Calculated properties

At the r2SCAN level, spinel Ge3N4 (remark: doubtful) shows a hole eff. mass (directional harmonic avg.) of 0.918 m_0.
According to r2SCAN, ordered Sn0.5Si1.5GeC (No. 6) (at 5 GPa) has a longest C–X distance (X = first-shell neighbor) of 1.945 Å and a ΔV/V_0 of -4.178 %.
At the HSE06@PBE level, zabuyelite (Li2CO3) shows a calculated minimum direct band gap of 7.343 eV. Experimentally, Li2CO3 (C2/c) has an optical gap of 7.5 eV (roughly, between 7.1 and 7.6 eV by the onset's assumed shape, at 295 K, by reflection electron energy loss spectroscopy).
At the GW (G0W0@PBE) level, AlPS4 (P-42c) (+3% biaxial strain in the (001) plane) shows a calculated band gap of 4.03 eV.
According to PBE+D3(BJ), Ca3AsSb (No. 221) (-2.4% uniaxial strain parallel to [110]) has an energy relative to the unstrained structure of 3.038 meV/atom and a σ (uniaxial, tension positive) of -1.273 GPa.
According to PBEsol, RuCo3Si8 (No. 12) has a V/N of 13.1 Å³ per atom.
According to MACE-MPA-0 (machine-learned potential), La2YLuO6 (No. 14) has a ΔE_f of -3.68 eV/atom.
At the MACE-MPA-0 (machine-learned potential) level, Ca2FeH6 (No. 225) shows a shear modulus (VRH average) of 49.01 GPa, a Young's modulus E in the Hill approximation of 119.1 GPa, a C11 of 154.8 GPa, a C12 of 27.13 GPa, a C44 of 41.02 GPa and a ν_VRH of 0.215.
According to LDA, Cu2PdSn (No. 225) has a V/N of 14.1 Å³ per atom.
According to PBE, GeSi7C8 (R3m) has an electron effective mass of 0.49 m_0.
At the PBEsol level, PtPdNi2Ge4 (No. 6) (+2.25% isotropic strain within the (001) plane) shows a unit-cell parameter a of 5.643 Å, a b-axis length of 3.645 Å, a c lattice constant of 5.801 Å, a theoretical density of 9.870 g/cm^3, a mean nearest-neighbour (NN) spacing of 2.422 Å and a shortest Pt nearest-neighbour distance of 2.421 Å.
According to PBEsol, an atomically thin sheet of CoCrS2Br2 (strained +1% along both in-plane axes) (remark: doubtful) has a mean density of states in a window of roughly ±0.2 eV centred on E_F of 0.236 states/eV per atom and a spin polarisation in the vicinity of the Fermi level of 23.56 %.